First-principles data

BaPt (P6_3/mmc, No. 194) / SG4 / E_f -0.66 eV/atom
ScSbS3 (R3c, No. 161) / GGA-PBEsol / E_f -1.09 eV/atom
AuZn2Al6 (P-62m, No. 189) / r²SCAN / resistivity ρ at 300 K 15.1 micro-ohm cm
2H-MoTe2 (P6_3/mmc, No. 194), uniaxial strain ε = +2% along [11-20] / rMS-RPBEl / computed Eg^dir 0.954 eV; vs experiment: unstrained MoTe2 (P63/mmc): smallest direct gap 1.06 eV (spectroscopic ellipsometry)
In2GaAl3N6 (P31m, No. 157) / TASK / directional harmonic mean hole mass ⟨1/mh*⟩⁻¹ 0.613 mₑ
Hf3SnC (Pm-3m, No. 221) / PET-OMat-S (machine-learned potential) / V/N 18.4 Å³ per atom
TiTe (I4_1md, No. 109) / sX-LDA / computed electronic band gap 0.00 eV
Co4CuAgAl4 (Pm) / r²SCAN (remark: doubtful) / E_f -0.04 eV/atom
YAg (P63/mmc) / GGA-PBEsol / V/N 25.9 Å³ per atom; vs experiment: YAg (Pm-3m): volume 23.70 Å³/atom (diffraction)
PtAu2In (I-4m2, No. 119) / GGA-PBEsol / density of states N(E) averaged over approximately EF ± 0.2 eV 0.318 states/eV per atom / Fermi-surface average of vF 9.077 10⁵ m/s / VRH shear modulus G 28.25 GPa / Hill Young's modulus EH 80.34 GPa / single-crystal elastic constant C11 198.7 GPa / single-crystal elastic constant C12 173.0 GPa
MgIrZn (Amm2) / OFR2 / density of states N(E) averaged over approximately EF ± 0.2 eV 0.248 states/eV per atom
Hf2CN (I4_1/amd, No. 141) / r²SCAN / V/N 12.0 Å³ per atom